DFT results

When Ti3AuIn2 (P4/mmm) (+1.5% biaxial strain in the (001) plane) is calculated with DFT-r2SCAN, the lattice parameter along the a axis is 3.024 Å, the length of lattice vector c is 12.14 Å, the calculated density is 8.526 g cm⁻³, the average nearest-neighbor distance is 2.917 Å, the shortest In nearest-neighbour distance is 3.001 Å and the longest In bond length in the first coordination shell is 3.024 Å.

When Ni2AgCu2Al5 (C2/m) (-1.2% biaxial strain in the (010) plane) is calculated with DFT-r2SCAN, the lattice parameter along the a axis is 11.96 Å, the cell length b is 4.067 Å, the length of lattice vector c is 6.732 Å, the calculated density is 5.898 g cm⁻³, the average nearest-neighbor distance is 2.426 Å and the shortest Ni nearest-neighbour distance is 2.357 Å.

When AuAgBr₅ (gold silver bromide) (C2/m) is calculated with r2SCAN+D3(BJ), the lattice parameter along the a axis is 11.96 Å, the cell length b is 5.145 Å, the length of lattice vector c is 7.779 Å, the calculated density is 5.253 g cm⁻³, the average nearest-neighbor distance is 2.481 Å and the conventional unit cell angle β is 111.5 deg.

When Ge₂Bi₂S₂Te₃ (R3m) (biaxially strained by +0.8% in the (0001) plane) is calculated with r2SCAN+rVV10, the lattice parameter along the a axis is 4.163 Å, the length of lattice vector c is 51.31 Å, the calculated density is 6.534 g cm⁻³, the average nearest-neighbor distance is 2.836 Å, the shortest S nearest-neighbour distance is 2.580 Å and the longest S bond length in the first coordination shell is 2.730 Å.

When Ca5Bi2O2 (P4/mmm) (+1.2% biaxial strain in the (001) plane) is calculated with DFT-HSE06, the lattice parameter along the a axis is 4.847 Å, the length of lattice vector c is 9.468 Å, the calculated density is 4.855 g cm⁻³, the average nearest-neighbor distance is 2.579 Å, the shortest Ca nearest-neighbour distance is 2.255 Å and the longest Ca bond length in the first coordination shell is 2.451 Å.

When Cr₄SbP₇ (P1) is calculated with DFT-r2SCAN, the lattice parameter along the a axis is 4.465 Å, the cell length b is 6.195 Å, the length of lattice vector c is 6.477 Å, the calculated density is 5.587 g cm⁻³, the average nearest-neighbor distance is 2.335 Å and the shortest Sb nearest-neighbour distance is 2.376 Å.

We ran DFT-r2SCAN on inverse perovskite InTi₃N (biaxially strained by -2.4% in the (111) plane) and found that its lattice parameter along the a axis is 4.170 Å, its calculated density is 6.253 g cm⁻³, its average nearest-neighbor distance is 2.246 Å, its shortest Ti nearest-neighbour distance is 2.085 Å, its longest Ti bond length in the first coordination shell is 2.085 Å and its out-of-plane strain normal to (111) is 3.416 %. In experiments on unstrained InTi3N (cubic, Pm-3m), the density is 6.15 g/cm³ (X-ray density). In experiments on unstrained InTi3N (perovskite, Pm-3m), a = 4.19 Å.

When Cr2Ti3Hf2N7 (R3m) is calculated with DFT-r2SCAN, the lattice parameter along the a axis is 3.061 Å, the length of lattice vector c is 51.45 Å, the calculated density is 8.386 g cm⁻³ and the average nearest-neighbor distance is 2.134 Å.

We ran DFT-PBEsol on intermetallic CrPt₆Cu (Fm-3m) (under 2 GPa) and found that its lattice parameter along the a axis is 7.674 Å, its calculated density is 18.90 g cm⁻³, its average nearest-neighbor distance is 2.713 Å, its shortest Cr nearest-neighbour distance is 2.713 Å, its longest Cr bond length in the first coordination shell is 2.713 Å and its volumetric strain is -0.752 %.

When YMnB4 (Pbam) is calculated with DFT-PBE, the lattice parameter along the a axis is 5.905 Å, the cell length b is 11.42 Å and the length of lattice vector c is 3.404 Å.

We ran DFT-HSE06 on CdP2 (Pna21) (at 4 GPa) and found that its lattice parameter along the a axis is 9.804 Å, its cell length b is 5.329 Å, its length of lattice vector c is 5.084 Å, its calculated density is 4.360 g cm⁻³, its average nearest-neighbor distance is 2.262 Å and its shortest P nearest-neighbour distance is 2.142 Å. In the lab, CdP2 (Pna21) shows a = 9.9, b = 5.408, c = 5.171 Å (diffraction, on the paper's own axes). In the lab, CdP2 (α, Pna21) at ambient pressure shows a density of 4.19 g/cm³ (single crystal, directly measured density).

We ran r2SCAN+D3(BJ) on HfO3 (Cmcm) (-1% biaxial strain in the (010) plane) and found that its lattice parameter along the a axis is 3.955 Å, its cell length b is 14.52 Å, its length of lattice vector c is 3.176 Å, its calculated density is 8.251 g cm⁻³, its average nearest-neighbor distance is 1.818 Å and its shortest O nearest-neighbour distance is 1.506 Å.

We ran DFT-r2SCAN on intermetallic CoPtCu₅ (R3m) (biaxially strained by -1.2% in the (0001) plane) and found that its lattice parameter along the a axis is 2.560 Å, its length of lattice vector c is 44.36 Å, its calculated density is 11.31 g cm⁻³, its average nearest-neighbor distance is 2.530 Å, its shortest Co nearest-neighbour distance is 2.543 Å and its longest Co bond length in the first coordination shell is 2.560 Å.

When Sc6O (P-31m) (-1.2% biaxial strain in the (0001) plane) is calculated with DFT-r2SCAN, the lattice parameter along the a axis is 5.643 Å, the length of lattice vector c is 5.261 Å, the calculated density is 3.270 g cm⁻³, the average nearest-neighbor distance is 2.240 Å, the shortest O nearest-neighbour distance is 2.240 Å and the longest O bond length in the first coordination shell is 2.240 Å.

We ran DFT-r2SCAN on In₃AlRh₂Ir₂Fe₄Hf₄ (Fmm2) and found that its lattice parameter along the a axis is 8.876 Å, its cell length b is 8.894 Å, its length of lattice vector c is 12.56 Å, its calculated density is 12.72 g cm⁻³ and its average nearest-neighbor distance is 2.675 Å.

We ran rev-vdW-DF2 on trigonal iron thiogallate (in the ferromagnetic phase) and found that its lattice parameter along the a axis is 3.625 Å, its length of lattice vector c is 12.22 Å, its calculated density is 3.862 g cm⁻³ and its average nearest-neighbor distance is 2.287 Å. In the lab, FeGa2S4 (P-3m1) shows a = 3.654, c = 12.056 Å (diffraction).

When CsPbInCl6 (P312) (-0.75% biaxial strain in the (0001) plane) is calculated with DFT-HSE06, the lattice parameter along the a axis is 7.158 Å, the length of lattice vector c is 7.611 Å, the calculated density is 3.283 g cm⁻³, the average nearest-neighbor distance is 2.686 Å, the shortest Cl nearest-neighbour distance is 2.536 Å and the longest Cl bond length in the first coordination shell is 2.536 Å.

We ran DFT-HSE06 on Ca₄Zr₃O₁₀ (calcium zirconium oxide) (I4/mmm) (under 6 GPa) and found that its lattice parameter along the a axis is 4.055 Å, its length of lattice vector c is 27.97 Å, its calculated density is 4.288 g cm⁻³, its average nearest-neighbor distance is 2.136 Å, its shortest O nearest-neighbour distance is 2.023 Å and its longest O bond length in the first coordination shell is 2.149 Å.

We ran DFT-PBEsol on RbPrSe₂ (rubidium praseodymium selenide) (R-3m) and found that its lattice parameter along the a axis is 4.305 Å, its length of lattice vector c is 23.57 Å, its calculated density is 5.063 g cm⁻³, its average nearest-neighbor distance is 3.061 Å, its shortest Se nearest-neighbour distance is 2.938 Å and its longest Se bond length in the first coordination shell is 2.938 Å. In experiments on RbPrSe2 (R-3m), a = 4.352, c = 23.655 Å (153 K, diffraction).

We ran r2SCAN+D3(BJ) on ZrMo2O8 (C2/m) (+0.8% uniaxial strain along [001]) and found that its lattice parameter along the a axis is 9.783 Å, its cell length b is 6.010 Å, its length of lattice vector c is 5.488 Å, its calculated density is 4.243 g cm⁻³, its average nearest-neighbor distance is 1.790 Å and its shortest O nearest-neighbour distance is 1.717 Å. As measured, unstrained ZrMo2O8 (monoclinic, C2/c) has a density of 4.771 g/cm³ (powder, X-ray density, X-ray diffraction).

When Hf₂SnV₂Se₁₀ (hafnium tin vanadium selenide) (P-3m1) is calculated with r2SCAN+rVV10, the lattice parameter along the a axis is 3.671 Å, the length of lattice vector c is 30.30 Å, the calculated density is 6.421 g cm⁻³ and the average nearest-neighbor distance is 2.614 Å.

When Sr₂CuPd₃P₄ (strontium copper palladium phosphide) (P-4m2) (biaxially strained by +3% in the (001) plane) is calculated with DFT-r2SCAN, the lattice parameter along the a axis is 4.411 Å, the length of lattice vector c is 9.490 Å, the calculated density is 6.133 g cm⁻³, the average nearest-neighbor distance is 2.624 Å, the shortest P nearest-neighbour distance is 2.447 Å and the longest P bond length in the first coordination shell is 2.511 Å.

We ran HSE06+D3 on Ca₂PbCl₆ (calcium lead chloride) (P-31m) (ordered, space group P-31m, 67% unlike pairs) and found that its lattice parameter along the a axis is 7.258 Å, its length of lattice vector c is 5.888 Å, its calculated density is 3.091 g cm⁻³ and its average nearest-neighbor distance is 2.773 Å.

We ran DFT-PBEsol on Sc₄AsSb₂Bi (P2/m) and found that its lattice parameter along the a axis is 7.015 Å, its cell length b is 4.045 Å, its length of lattice vector c is 7.060 Å, its calculated density is 6.211 g cm⁻³, its average nearest-neighbor distance is 2.825 Å and its conventional unit cell angle β is 109.3 deg.